MACE-MPA-0 (machine-learned potential) gives Li2CaSi2O6 (R-3) a ΔEf of -2.6 eV/atom. HSE06@PBE predicts that InTe (indium monotelluride) (C2/m) (remark: doubtful: the step to a band edge, which was taken from another method's bands, may not hold here) has a calculated VBM–CBM gap of 0.5 eV. Experiment gives InTe (tetragonal TlSe-type, I4/mcm) a band gap of 0.4 eV (77 K, scanning tunnelling spectroscopy). GGA-PBE predicts that SrBaTi2O6 (Fm-3m) has a volume per atom of 13 Å³/atom. r²SCAN gives Cd2HgSTe2 (Imm2) (-0.8% uniaxial strain along [001]) an a-axis lattice constant of 4.524 angstrom, a length of lattice vector b of 4.526 angstrom, a c of 18.68 angstrom, a calculated density of 6.189 g/cm³, an average distance from each atom to its closest neighbor of 2.712 angstrom and a min. Te–1NN distance of 2.812 angstrom. PET-OMat-S (machine-learned potential) predicts that HgZnTe2 (P6_3mc) has a Hill shear modulus of 15.83 GPa, a VRH Young's modulus of 41.63 GPa, a C11 of 57.94 GPa, a C12 of 29.36 GPa, a C13 of 23.29 GPa and a C33 of 70.15 GPa. GW (G₀W₀@PBE) gives Al4Te2SeS (P3m1) a calculated VBM–CBM gap of 1.7 eV. GGA-PBE predicts that Ti2NbMoS8 (C2/m) (remark: doubtful: it includes the strain energy of another functional's geometry) has a ΔEf of -1.0 eV/atom. LDA gives Cd2Hg2S2TeSe (Pm) a calculated VBM–CBM gap of 0.0 eV. SevenNet-l3i5 (machine-learned potential) predicts that TiAl (titanium aluminide) (I4_1/amd) has a volume per atom of 17 Å³/atom. r²SCAN predicts that NiTe (nickel(II) telluride) (R3m) has a calculated VBM–CBM gap of 0.0 eV. GGA-PBEsol predicts that Ag (silver) has a calculated density of 10.77 g/cm³ and an a-axis lattice constant of 4.053 angstrom. Experimentally, it has a density of 10.53 g/cm³ (cast) and a = 4.08 Å (cubic, 300 K). GGA-PBEsol gives ZrO2 (zirconia) (P4_2/nmc) a relative total energy (P21/c phase taken as zero) of 26.66 meV/atom. GGA-PBEsol gives HfZr2TiO8 (C222) (C222 atomic arrangement with 50% mixed pairs) a total energy with respect to the C222 configuration with 100% unlike-atom pairs of 0.666 meV/atom. GGA-PBE gives AlB3N3P (P3m1) (pressurized to 1.5 GPa) an electronic DOS in a window of about ±0.2 eV centered on the Fermi energy of 0.089 states/eV per atom. LDA gives TaV2N3 (P-6m2) (remark: doubtful: it includes the strain energy of another functional's geometry) a ΔEf of -1.6 eV/atom. SevenNet-0 (machine-learned potential) gives Pt8GeSi7 (Pm) (-1.2% biaxial strain in the (001) plane) a volume per atom of 16 Å³/atom. rev-vdW-DF2 gives ScGe2SbTe5 (P3m1) a hole conductivity effective mass (directional harmonic mean) of 0.127 m_e. GGA-PBEsol predicts that CsK2 (P6_3/mmc) ((0001) biaxial strain, ε = -2%) has a volume per atom of 69 Å³/atom. LDA gives SiGe7 (Pmm2) a ΔEf of 0.0 eV/atom. LAK predicts that Pt2Ge (P6_3/mmc) has a calculated VBM–CBM gap of 0.0 eV. GGA-PBE gives HfNbO4 (Pmmn) (remark: doubtful) an electronic DOS in a window of about ±0.4 eV centered on the Fermi energy of 0.514 states/eV per atom. r²SCAN predicts that SrCa (P4/mmm) has a lowest zone-center optical phonon frequency (negative if imaginary) of 104.5 cm^-1. r²SCAN gives In2O3 (indium oxide) (P3_121) ((11-20) biaxial strain, ε = +0.5%) an a-axis lattice constant of 5.379 angstrom, a c of 7.427 angstrom, a calculated density of 7.468 g/cm³, an average distance from each atom to its closest neighbor of 2.136 angstrom, a min. O–1NN distance of 2.120 angstrom and a maximum first-shell O–neighbour separation r_max of 2.262 angstrom. When unstrained In2O3 (cubic, Ia-3) is measured, the density is 7.04 g/cm³. HSE06@PBE gives MgCdZnS3 (P3m1) (+2.4% biaxial strain in the (0001) plane, other dimensions held) a calculated minimum direct energy gap of 2.451 eV.